Calculated properties

| compound | space group | case | experimental value | theory | remark | result |
|---|---|---|---|---|---|---|
| Sb2SSeTe | C2/m, no. 12 | (100)-plane biaxial strain: -2% | - | rev-vdW-DF2 | - | maximum first-shell bond length around tellurium 2.988 Å; out-of-plane strain normal to (100) 2.197 % |
| GeBr3 | R-3, no. 148 | lattice parameters set to GeI3 values | - | HSE06+D3 | - | CBM effective mass 1.47 m₀ |
| Tl2FeSe2 | Ibam, no. 72 | - | - | r²SCAN+rVV10 | not the ground state; doubtful: it includes the strain energy of another functional's geometry | heat of formation -0.38 eV/atom |
| FeCoPt2Ni2 | P-6m2, no. 187 | 2 GPa | - | PBEsol | - | D(E) averaged from about 0.2 eV below to about 0.2 eV above EF 0.846 states/eV per atom; near-EF spin polarization -64.99 %; maximum local spin moment 2.864 μB |
| C50H60N4S2 | P-1, no. 2 | 4 GPa | - | PET-OMat-S+D3(BJ) (machine-learned potential) | without LO-TO splitting | highest phonon wavenumber at q = 0 (without LO–TO splitting) 3188 cm⁻¹ |
| Hg2Al3GaTe8 | C2, no. 5 | - | - | r2SCAN | - | heat of formation -0.45 eV/atom |
| Pb2Ti2O5 | P4/mmm, no. 123 | - | - | vdW-DF3-opt2 | - | lowest zone-center optical phonon frequency (negative if imaginary) -157.2 cm⁻¹ |
| Mn2SnPb3 | Fmm2, no. 42 | (001)-plane biaxial strain: +2.4% | - | rev-vdW-DF2 | - | calculated band gap 0.00 eV |
| Ag4Cl2IBr | Ama2, no. 40 | - | - | HSE06 | - | crystallographic density Dx 4.806 g/cm^3; mean nearest-neighbour distance 2.667 Å; lattice parameter a 8.864 Å; lattice parameter b 8.846 Å; c-axis length 12.50 Å |
| CrTe2 | - | nanosheet | - | PBEsol | without LO-TO splitting | highest phonon wavenumber at q = 0 (without LO–TO splitting) 230 cm⁻¹ |
| La2Sc4Sb2S | Cm, no. 8 | lattice parameters set to La2Sc4As2S values | - | HSE06 | - | D(E) averaged from about 0.2 eV below to about 0.2 eV above EF 0.647 states/eV per atom |
| LiCuIn2Se4 | I-42m, no. 121 | - | LiCuIn2Se4 (alloy, I-42d): band gap = 1.5 eV | LDA | - | calculated direct gap Eg,dir 0.196 eV |
| ZrNI | P4/nmm | - | - | rev-vdW-DF2+SOC | - | calculated direct gap Eg,dir 1.479 eV |
| Cu2CdZrTe4 | Aem2, no. 39 | - | - | r2SCAN | - | average volume per atom 30.3 Å³/atom |
| C10H4Cl2N4Te4 | P2_1/c, no. 14 | - | - | vdW-DF2 | - | mh* (harmonic average over directions) 1.873 m₀ |
| S | I4/mmm, no. 139 | - | - | HSE06+D3(BJ) | - | lowest zone-center optical phonon frequency (negative if imaginary) 204.6 cm⁻¹ |
| Ni5CuSb2 | R-3m, no. 166 | - | - | PBEsol | - | average volume per atom 12.7 Å³/atom |
| N-Nb2O5 | C2/m | - | - | HSE06 | - | min. Nb–1NN distance 1.735 Å |
| AgPt4Zn3 | I4/mmm, no. 139 | - | - | MACE-MPA-0 (machine-learned potential) | - | lowest zone-center optical phonon frequency (negative if imaginary) 60.75 cm⁻¹ |
| Ti2NbMoC3 | Cm, no. 8 | - | - | r2SCAN | - | D(E) averaged from about 0.2 eV below to about 0.2 eV above EF 0.395 states/eV per atom |
| Rh4CuAl5 | P4/mmm, no. 123 | (001)-plane biaxial strain: +1.2% | - | BLYP | - | E(ε) − E(0) 3.131 meV per atom; average in-plane stress (σxx + σyy)/2 (tensile > 0) 3.010 GPa |
| LiHfCoGe | F-43m, no. 216 | lattice parameters set to LiHfIrGe values | - | MACE-MPA-0 (machine-learned potential) | - | G_Hill 46.31 GPa; aggregate Young's modulus Y (VRH) 113.5 GPa; elastic constant C11 99.26 GPa; elastic constant C12 53.59 GPa; elastic constant C44 74.09 GPa; Poisson's ratio (Voigt–Reuss–Hill average) 0.225 |
| Co2NiPd | P4/nmm, no. 129 | - | - | PBEsol | - | magnetic moment per atom 1.09 μB per atom |
| FeIr3 | P6_3/mmc, no. 194 | - | - | PBEsol | not the ground state | magnetic moment per atom 0.63 μB per atom |
| Ti8Si2C3N | Cm, no. 8 | shear strain of +4.5% between the [001] and [010] directions | - | PET-OMat-S (machine-learned potential) | - | E(ε) − E(0) 10.85 meV per atom; shear stress 6.087 GPa |
| InGaB2P4 | C2, no. 5 | C2-ordered | - | PBEsol | - | heat of formation -0.06 eV/atom |
| Zr2Nb3CrN6 | P3m1, no. 156 | AFM stacking of FM (10-10) layers | - | HSE03 | - | magnetic moment per atom 0.00 μB per atom |
| Al9Tl3N2 | P-3m1, no. 164 | - | - | HSEsol | - | calculated band gap 0.00 eV |
| ZrPdCuIn | P-43m, no. 215 | - | - | PBEsol | doubtful | ΔE relative to the F-43m configuration 1.526 meV per atom |
| V3S5Se | P3m1, no. 156 | - | - | r²SCAN+D3(BJ) | - | D(E) averaged from about 0.2 eV below to about 0.2 eV above EF 0.251 states/eV per atom; near-EF spin polarization -70.00 %; maximum local spin moment 1.011 μB |
| Sr3Nb2O8 | R-3m, no. 166 | - | - | r2SCAN | - | CBM effective mass 0.45 m₀ |
| Ru2Co2Ni | I4mm, no. 107 | - | - | PBEsol | - | B0 253 GPa |